Computed values

| Crystal | Space group | Case | Theory | Remark | Result | expt. |
|---|---|---|---|---|---|---|
| hexagonal GaP | - | pressurized to 2 GPa | vdW-DF-cx | - | mean atomic volume 20.3 Å³/atom | GaP (F-43m) at ambient pressure: volume 20.24 Å³/atom (diffraction) |
| CdSc2SnO6 | P-3m1, #164 | - | r2SCAN+D3(BJ) | - | direction-averaged hole mass m_h (harmonic mean) 1.947 m_e | - |
| LaMnPS | P4/nmm, #129 | - | RPBE | - | net magnetization 0.43 μB/atom | - |
| Li2BiSbS4 | Pmma, #51 | pressurized to 1.5 GPa | DFT (PBEsol) | - | mean atomic volume 20.3 Å³/atom | - |
| rhombohedral BaTiO3 | - | ε_[0001] = -1.5%, uniaxial | DFT (r2SCAN) | without LO-TO splitting | highest-frequency Γ mode without LO–TO splitting 524 cm⁻¹ | unstrained BaTiO3 (R3m): highest zone-centre phonon 522 cm⁻¹ (single crystal, Raman scattering) |
| Si2GeSn | P3m1, #156 | biaxially strained by -1.5% in the (0001) plane | GFN1-xTB (tight binding) | - | lowest q = 0 optical phonon frequency ν_opt (minus sign if imaginary) 34.82 cm⁻¹ | - |
| Fe5Co3Ni2 | Cmmm | +1% biaxial strain in the (001) plane | DFT (PBEsol) | - | cell length a 3.599 angstrom; unit cell dimension b 18.06 angstrom; cell length c 3.329 angstrom; density 8.801 g cm⁻³; ⟨d_NN⟩ 2.447 angstrom; distance from cobalt to the closest atom in its first coordination shell 2.441 angstrom | - |
| Mg2AsI | R3m, #160 | ε_[11-20] = -1.5%, uniaxial | DFT-LDA | - | computed electronic band gap 0.42 eV | - |
| Sc2InAl2N5 | Imm2, #44 | Imm2-ordered, unlike-pair fraction 68% | PET-OMat-S (machine-learned potential) | - | E_rel (reference: Imm2 ordering, 37% unlike pairs) 36.12 meV per atom | - |
| HfZrTiS6 | R3, #146 | - | MS2 | - | computed electronic band gap 0.57 eV | - |
| ScCrO3 | R3c | spins ferromagnetic | DFT (PBE) | - | highest spin magnetic moment among all atomic sites 2.786 μB | ScCrO3 (Pnma): ordered moment 2.7 μB (for Cr, 1.5 K, neutron powder diffraction) |
| Pd5CdAs | P4/mmm, #123 | ε_[001] = -2.25%, uniaxial | DFT (PBEsol) | - | average DOS within approximately ±0.2 eV of the Fermi level 0.376 states/eV per atom | - |
| PtSiCSn | R3m | at 16 GPa | rev-vdW-DF2 | without LO-TO splitting | highest-frequency Γ mode without LO–TO splitting 835 cm⁻¹ | - |
| NbSnS4 | P2/m, #10 | - | DFT (r2SCAN) | - | computed electronic band gap 0.00 eV | - |
| Na2AlInSi4O12 | C2, #5 | biaxially strained by +2.4% in the (001) plane | DFT (PBE) | - | distance from Si to its farthest first-shell neighbor 1.671 angstrom; (001) out-of-plane strain -1.131 % | - |
| SiO2 | C222_1, #20 | biaxially strained by -1.5% in the (100) plane | hybrid DFT (HSE06) | - | computed minimum direct energy gap 7.591 eV | unstrained SiO2 (P42/mnm): optical gap 8.75 eV (single crystal, 290 K, optical absorption threshold) |
| Zn3PBi | Pmm2, #25 | biaxially strained by +1.6% in the (001) plane | DFT (PBEsol) | - | average DOS within approximately ±0.2 eV of the Fermi level 0.237 states/eV per atom; mean in-plane stress (negative in compression) 0.792 GPa | - |
| Ba6SnSiO10 | I-42m, #121 | - | rigid-ion Morse (force field) | - | elastic stiffness c44 40.97 GPa | - |
| MgH2MoO5 | P-1, #2 | ε_[001] = -1%, uniaxial | DFT (PBE) | - | cell length a 5.749 angstrom; unit cell dimension b 5.880 angstrom; cell length c 6.928 angstrom; density 3.070 g cm⁻³; ⟨d_NN⟩ 1.539 angstrom; distance from magnesium to the closest atom in its first coordination shell 2.045 angstrom | MgH2MoO5 (P-1): a = 5.662, b = 5.861, c = 6.869 Å (diffraction, on the paper's own axes) |
| HfTi3Si3Ge | Pm, #6 | - | PET-OMat-S (machine-learned potential) | - | mean atomic volume 15.8 Å³/atom | - |
| Ge2STe | Cm, #8 | ε_[100] = -2.4%, uniaxial | DFT (PBE) | - | elastic strain energy 1.283 meV per atom; uniaxial stress σ (positive in tension) -0.712 GPa | - |
| Nb2CN | Pmmm, #47 | +2.25% axial strain along [010] at fixed cross-section | DFT (PBE) | - | average DOS within approximately ±0.4 eV of the Fermi level 0.438 states/eV per atom; elastic strain energy 8.404 meV per atom; uniaxial stress σ (positive in tension) 10.75 GPa | - |
| Ba3CaBr8 | Pm-3m, #221 | - | DFT (PBE) | without LO-TO splitting | highest-frequency Γ mode without LO–TO splitting 127 cm⁻¹ | - |
| Sr2Pd2In | C2/c | +1.6% uniaxial strain along [001] | PET-OMat-S (machine-learned potential) | - | mean atomic volume 26.5 Å³/atom | unstrained Sr2Pd2In (C2/c): volume 25.54 Å³/atom (diffraction) |
| cubic Cs2AgSbCl6 | - | biaxially strained by +1.5% in the (001) plane | DFT (PBEsol) | without LO-TO splitting | highest-frequency Γ mode without LO–TO splitting 265 cm⁻¹ | unstrained Cs2AgSbCl6 (Fm-3m): highest zone-centre phonon 288 cm⁻¹ (powder, Raman) |
| GeSiO4 | P2_1, #4 | ε_[100] = +1%, uniaxial | DFT (PBE) | - | mean atomic volume 15.6 Å³/atom | - |
| Y2InGaO6 | R3 | at 8 GPa | DFT (r2SCAN) | - | computed electronic band gap 3.67 eV | - |
| cubic InAs | F-43m, #216 | biaxially strained by -3% in the (001) plane | hybrid DFT (HSE06) | - | computed minimum direct energy gap 0.475 eV | unstrained InAs (F-43m): band gap 0.41 eV (12 K, photoluminescence) |
| Mn3Co4 | R-3m, #166 | - | PET-OMat-S (machine-learned potential) | - | G_H 139.5 GPa; Young's modulus (Voigt–Reuss–Hill average) 334.7 GPa; elastic stiffness c11 398.4 GPa; elastic stiffness c12 92.59 GPa; elastic stiffness c13 50.13 GPa; elastic stiffness c33 489.2 GPa | - |
| CoV2S2Se2 | Cm, #8 | - | DFT-LDA | - | mean atomic volume 14.5 Å³/atom | - |
| Sr3CdFe2O6 | C2/m | -0.8% biaxial strain in the (100) plane | PW91 | - | mean atomic volume 14.4 Å³/atom | - |
| CeNiSn | P6_3/mmc, #194 | - | DFT (PBE) | - | mean atomic volume 23.0 Å³/atom | CeNiSn (Pnma): volume 21.77 Å³/atom (diffraction) |